Simulation summary

Within MGGAC, a Br-for-S substitution (3-fold site) in stibnite Sb2S3 (1 out of 24) is found to have a computed largest energy gap near the Fermi level of 1.457 eV and a computed E_LUMO − E_HOMO of 0.000 eV. In the lab, undoped Sb2S3 (antimonite, Pnma) shows a band gap of 1.7 eV. Within HSE, Zn4SSe2Te (R3m, No. 160) is found to have a computed largest energy gap near the Fermi level of 1.342 eV and a computed E_LUMO − E_HOMO of 1.342 eV. Within HLE17, a neutral Se vacancy (site 3 of 3) in CsAgPSe3 (P21/c) (24-atom cell) is found to have a computed largest energy gap near the Fermi level of 2.030 eV and a computed E_LUMO − E_HOMO of 2.030 eV. When undoped CsAgPSe3 (P21/c) is measured, the band gap is 2.55 eV (powder, 295 K, diffuse reflectance). Be3ZnSe4 (P-43m, No. 215) was studied in MS0, where its computed largest energy gap near the Fermi level equals 3.304 eV and its computed E_LUMO − E_HOMO equals 3.304 eV.